BaSrBiBr [R-3m] was studied in PBEsol, where its calculated band gap equals 1.65 eV.
AgGaSe2O8 [C2/m] was studied in HSE06, where its calculated band gap equals 3.16 eV.
Within DD-r²SCANH, HgIn2Se2Te2 [C2] is found to have a calculated band gap of 1.37 eV.
α-Si3N4 [P31c] (+3% biaxial strain parallel to (11-20)) was studied in HSE06, where its calculated band gap equals 6.08 eV. Experimentally, unstrained Si3N4 (P31c) has an optical gap of 5.6 eV (powder, diffuse reflectance edge).